Within PET-OMat-S (machine-learned potential), low quartz (silicon(IV) oxide) (biaxially strained by +2.4% in the (0001) plane, cell otherwise fixed) is found to have a strain energy of 4.293 meV per atom and a mean in-plane normal stress in the tension-positive convention of 2.058 GPa.
Within DFT (PBEsol), Mg4Se3Te in Cm, no. 8 (biaxial ε∥ = -1.5%, (001) plane) is found to have a calculated band gap Eg of 1.88 eV.
Within PET-OMat-S (machine-learned potential), Si2CGe in Pm, no. 6 is found to have a mean atomic volume of 16.3 Å3/atom.
InBAsSb in Pmm2, no. 25 was studied in DFT (PBEsol), where its formation enthalpy equals 0.30 eV atom⁻¹.
Experimentally, HfSi (Pnma) has a volume of 16.97 Å³/atom (diffraction). HfSi (hafnium monosilicide) in Cmmm, no. 65 was studied in revPBE, where its mean atomic volume equals 18.1 Å3/atom.
Within DFT (PBE), LiTl2Bi3Se6 in C2/m, no. 12 (biaxial ε∥ = +1.5%, (010) plane) is found to have an a-axis lattice constant of 14.95 Å, a b of 4.228 Å, a c lattice constant of 12.55 Å, a density ρ of 7.121 g/cm³, a mean nearest-neighbour distance of 2.982 Å and a minimum first-shell distance around Tl of 3.207 Å.
As measured, YN (fcc, Fm-3m) has a formation enthalpy of -71.5 kcal/mol (298 K). Within DFT (PBE), zinc-blende yttrium(III) nitride is found to have a formation enthalpy of -1.48 eV atom⁻¹.
Within DFT (PBE), SnGeSiO6 in P2, no. 3 is found to have a formation enthalpy of -1.71 eV atom⁻¹.
Experiment gives GaP (F-43m) a shear modulus of 56 GPa (polycrystal, 298 K), a Young's modulus of 142 GPa, a C11 of 143.9 GPa (zinc blende), a C12 of 62.03 GPa (zinc blende, 300 K), a C44 of 70.47 GPa (single crystal, 300 K) and a Poisson's ratio of 0.31 (single crystal). zinc-blende gallium monophosphide in F-43m, no. 216 was studied in PET-OMat-S+D3(BJ) (machine-learned potential), where its arithmetic mean of the Voigt and Reuss shear moduli equals 51.21 GPa, its Young's modulus (Voigt–Reuss–Hill average) equals 127.2 GPa, its second-order elastic constant C11 equals 129.0 GPa, its second-order elastic constant C12 equals 58.60 GPa, its second-order elastic constant C44 equals 65.81 GPa and its VRH Poisson's ratio equals 0.242.
Experiment gives AlV2O4 (Fd-3m) a volume of 9.82 Å³/atom (diffraction). AlV2O4 in Fd-3m, no. 227 (Imma input geometry) was studied in MACE-MPA-0 (machine-learned potential) (remark: not the ground state), where its mean atomic volume equals 10.7 Å3/atom.
Within PET-OMat-S (machine-learned potential), NiZnIn2 in P-3m1 (remark: without LO-TO splitting) is found to have a highest optical phonon frequency at Γ of 246 cm^-1.
Within EAM (force field), Fe3Pt2Ni3 in Pmmm, no. 47 (+1.5% shear, axes [100] and [010]) is found to have a strain energy of 0.711 meV per atom and a shear stress component of 1.304 GPa.
In the lab, Si3N4 (P31c) shows a volume of 10.49 Å³/atom (diffraction). α-trisilicon tetranitride was studied in DFT (PBEsol), where its mean atomic volume equals 10.5 Å3/atom.
Within PW91, AuCdPb8 in C222, no. 21 (fixed AuCdIn8 cell) (remark: doubtful) is found to have a density of states N(E) averaged over approximately EF ± 0.2 eV of 0.359 states/eV per atom.
Within DFT (PBEsol), LaPd3B in Pm-3m is found to have a density of states N(E) averaged over approximately EF ± 0.2 eV of 0.882 states/eV per atom.
Within DFT (LDA), AlGaB2As4 in P-42m is found to have a mean atomic volume of 17.5 Å3/atom.
Within hybrid DFT (HSE06), Sr2SnTiO6 in P4/mmm (on the lattice of Sr2SnZrO6) is found to have a calculated smallest valence-to-conduction band gap at the same k-point of 3.312 eV.
Within DFT (PBEsol), Cu2CdSnO4 in C2/m (-1.5% biaxial strain in the (001) plane) is found to have a mean atomic volume of 13.7 Å3/atom.
FePtNi6 in Pmm2, no. 25 (biaxially strained by +1.5% in the (001) plane, cell otherwise fixed) was studied in EAM (force field), where its strain energy equals 5.883 meV per atom and its mean in-plane normal stress in the tension-positive convention equals 5.417 GPa.
Within r²SCAN+D3(BJ), Hg2ClI in I4mm, no. 107 (uniaxial strain ∥ [110]: +1%) (remark: without LO-TO splitting) is found to have a highest optical phonon frequency at Γ of 248 cm^-1.
MnFe3B4 in Pm was studied in DFT (r2SCAN), where its net spin moment equals 1.00 μB/atom.
Within r²SCAN+rVV10, In2AlAs3 in P3m1, no. 156 (uniaxial strain ∥ [1-100]: -1%) is found to have a calculated smallest valence-to-conduction band gap at the same k-point of 0.691 eV.
Within DFT (PBEsol), ZrSi5Ge6 in C2, no. 5 is found to have a frequency of the lowest Γ-point optical mode (negative values denote imaginary frequencies) of 38.59 cm^-1.
Within DFT (PBEsol), MgMn6Sn6 in P6/mmm, no. 191 (spin polarisation off) (remark: doubtful) is found to have a density of states N(E) averaged over approximately EF ± 0.4 eV of 1.654 states/eV per atom.